PET-MAD-S 1.6 (machine-learned potential) run on Li3TaO4 [C2/m] finished: cell volume per atom = 9.3 Å^3/atom [expt.: Li3TaO4 (C2/c): volume 9.43 Å³/atom (293 K, diffraction)]
DFT-PBEsol run on LaCuS2 [P3m1], at 2 GPa finished: low-frequency dielectric constant = 15.1
DFT-r2SCAN run on Cd4SeTe3 [Pm], -1.5% biaxial strain in the (001) plane finished: calculated minimum vertical band gap = 0.925 eV
DFT (LDA) run on Au5GeSb [No. 123] finished: cell volume per atom = 18.4 Å^3/atom